Sr2V2O7 (strontium pyrovanadate), thin (110)-oriented layer, about 12 Å thick (on the ordered crystal's own axes), with S for the outermost O | HSE | E_vac − E_CBM 3.59 eV
Ca2Pd9Sb4 in #164 | PET-MAD-S 1.6 (machine-learned potential) | E_form -0.59 eV/atom
Ta3Al2C in #213, substitutional Ga impurity at the Al site (Ga_{Al}), 1 in 8 | PET-OMat-S (machine-learned potential) | ΔE_sub 0.16 eV
SrLaGa2 in #2, neutral Ga self-interstitial (Ga_{i}), 32-atom cell, from the pure elements | GGA-PBEsol | formation energy 0.36 eV
LaRuCoB2 in I-4m2, (100) surface, 9.4 Å film | HSE | calculated energy band gap 0.00 eV
Rh2CuAl8 in C2/m, (010) surface, 13.6 Å film | OFR2 (remark: doubtful: it includes the strain energy of another functional's geometry) | E_surf 1.11 J m⁻²
Pb6SSe3Te2 in C2/m, neutral Pb interstitial, 36-atom cell, from the pure elements | GGA-PBEsol (remark: doubtful) | formation energy 2.19 eV
Zr5TiN6 in #12, substitutional Nb impurity at the Zr site (Nb_{Zr}) (site 1 of 3), 1 in 15 | r²SCAN | cell parameter a 5.542 Å | b-axis lattice constant 9.595 Å | c lattice constant 5.552 Å | average nearest-neighbor distance at the 6-coordinate dopant site 2.292 Å | relative change in volume per atom -0.647 %
K2Ag2ZrTe4 in #21 | BLYP (remark: doubtful) | electron effective mass m* 0.54 m_e
InGa2AsSb2 in #156, substitutional Sn impurity at the Sb site (Sn_{Sb}) (next to 1 Ga and 3 In), 1 in 8 | revTPSS (remark: doubtful: it includes the strain energy of another functional's geometry) | ΔE_sub 0.42 eV
In7N6As in #1 | r²SCAN | cell parameter a 3.609 Å | b-axis lattice constant 8.127 Å | c lattice constant 8.949 Å
MgLa2N2 in #139, substitutional Mn impurity at the Mg site (Mn_{Mg}), 1 in 5 | r²SCAN | ΔE_sub -0.26 eV
CsKLaBiSe4 in #10 | HSE | calculated energy band gap 2.37 eV
LiCdBO3 (lithium cadmium borate) in #2, (001) surface plane, 16.5 Å film | HSE | mean distance to the closest neighbouring atom 1.592 Å | slab thickness between the outermost nuclei 14.57 Å | minimum nearest-neighbour distance 1.363 Å
SrCa2Cu9 in #12 | GGA-PBEsol (remark: doubtful: it relaxed to a cell whose proportions differ from the given one's by over 8%; without LO-TO splitting) | maximum zone-center phonon frequency (no LO-TO splitting) 231 cm-1
FePd3Cu(001) slab in #63, 7.7 Å film | r²SCAN | E_surf 1.83 J m⁻²
ordered In0.4Al0.6P in #5, substitutional Sn impurity at the In site (Sn_{In}), 1 in 6 | HSE (remark: doubtful: it includes the strain energy of another functional's geometry) | ΔE_sub 1.77 eV
ScBi2S4Cl(010) slab in #12, 5.9 Å film | vdW-DF-cx | IP 5.23 eV
cubic magnesium germanide, substitutional As impurity at the Mg site (As_{Mg}), 1 in 32 | DSH (remark: doubtful) | total magnetization of the cell 1 μ_B
La4Rh in #141 | GGA-PBEsol | density of states N(E) averaged over approximately E_F ± 0.4 eV 1.265 states/eV per atom
Ruddlesden–Popper Ca3Mn2O7 in #36, substitutional Cl impurity at the O site (Cl_{O}) (site 3 of 4), 1 in 28 | r²SCAN (remark: not the ground state) | calculated largest energy gap near the Fermi level 0.633 eV | calculated occupied-unoccupied gap 0.000 eV; vs experiment: undoped Ca3Mn2O7 (Cmc21): band gap 1.29 eV (polycrystal, 295 K, diffuse reflectance)
HfTi2SiO8 in #44, neutral vacancy on the Ti sublattice (V_{Ti}) (site 2 of 2), 48-atom cell | PBEsol+SOC (remark: doubtful: the moment doesn't fit the electron count, so bands are partly filled on this k-mesh) | total magnetization of the cell 3.845 μ_B | maximum site-projected spin moment 0.507 μ_B | largest orbital moment magnitude on any atom 0.002 μ_B
Y2ZnAl in Fm-3m, (110) surface, 10.0 Å film | r2SCAN+D3(BJ)-ATM+SOC | workfunction 3.61 eV
ordered In0.5Ga0.5S in #186, 2D slab, 1 layer | rev-vdW-DF2 | electron effective mass m* 0.22 m_e
Ba2AuSe(100) slab in #63, 11.3 Å film | HSE | workfunction 2.36 eV
SrMoO4 (strontium molybdate) in #141 | HSE | E_form -2.60 eV/atom; vs experiment: SrMoO4 (I41/a): formation enthalpy -2.67 eV/atom (298 K)
CdZn3Se4 in Cm, Mg substituting for Zn (site 1 of 3), 1 in 12 | r²SCAN | cell parameter a 15.21 Å | b-axis lattice constant 4.087 Å | c lattice constant 7.097 Å | average nearest-neighbor distance at the 4-coordinate dopant site 2.549 Å | relative change in volume per atom 0.922 %
Sr2PdO4(010) slab in #55, 4.9 Å film | GGA-PBEsol | E_surf 1.46 J m⁻²
Mn2CoO6, substitutional Fe impurity at the Mn site (Fe_{Mn}) in a sheet, 25% Fe | GGA-PBEsol (remark: not the ground state; doubtful: the cells may be in different spin or electronic states, so their differences needn't come from the stated change) | workfunction 7.35 eV
BaMgAsH(11-20) slab in #156, 4.5 Å film | HISS | E_vac − E_CBM 1.86 eV
AuAg3 in Cmcm, (001) surface, 7.1 Å film | BLYP (remark: doubtful: the k-mesh, or the interpolation on it, may be too coarse) | density of states N(E) averaged over approximately E_F ± 0.2 eV 0.519 states/eV per atom
K8Na3Tl13 in #166, neutral vacancy on the K sublattice (V_{K}) (12-fold site), 24-atom cell | r2SCAN+SOC | density of states N(E) averaged over approximately E_F ± 0.4 eV 0.368 states/eV per atom